Computed values

formula & space group & method & remark & result & expt. \\
\hline
AlZnNi$_{2}$ & Fm$\bar{3}$m & DFT (PBE) & - & rigidity modulus 44 GPa; tensile modulus 120 GPa & - \\
Mn$_{2}$Rb$_{3}$Cl$_{7}$ & I4/mmm & DFT (PBE) & - & net magnetic moment μ 0.00 μ_B/atom & - \\
RbFeO2 & R-3m & r2SCAN+U & - & volume per atom 13.5 A^3/atom & RbFeO2 (Pbca): volume = 16.86 Å³/atom (298 K, diffraction) \\
TlCe$_{3}$N & Pm$\bar{3}$m & DFT (r2SCAN) & the magnetic order is undecided & net magnetic moment μ 0.00 μ_B/atom & - \\
AuBaBO$_{3}$ & P2$_{1}$/m & DFT (r2SCAN) & - & ΔE$_{f}$ -2.27 eV/atom & - \\
AuNa$_{2}$KO$_{2}$ & Pnnm & DFT (r2SCAN) & - & net magnetic moment μ 0.00 μ_B/atom & - \\
RbZnScF6 & Pmma & DFT (r2SCAN) & - & volume per atom 15.1 A^3/atom & - \\
HfNi3H4 & Pmn21 & DFT (r2SCAN) & - & ΔE$_{f}$ -0.25 eV/atom & - \\
Mn$_{4}$Ca$_{3}$Si$_{4}$ & I4/mmm & DFT (r2SCAN) & - & maximum on-site magnetic moment 3.59 μB; magnetic polarization J 0.00 T; abs(P(E$_{F}$)) 0.0 %; min(E$_{non}$-FM) − E$_{FM}$ -235 meV per magnetic atom & - \\
Tc$_{3}$WN$_{4}$Cl$_{8}$ & C2 & r2SCAN+U+rVV10 & the magnetic order is undecided & net magnetic moment μ 0.06 μ_B/atom & - \\
CsAlS2 & P-43m & G0W0 with the Bethe-Salpeter equation (from r2SCAN) & - & computed optical gap E$_{opt}$ from G_0W_0 plus the Bethe-Salpeter equation 4.64 eV; energy of the lowest-lying direct excitonic state at the G₀W₀+BSE level 4.64 eV; computed electron–hole binding energy counted in the optical gap E$_{opt}$ 0.85 eV & - \\
silver iodide & I4/mmm & r2SCAN+rVV10 & - & net magnetic moment μ 0.00 μ_B/atom & - \\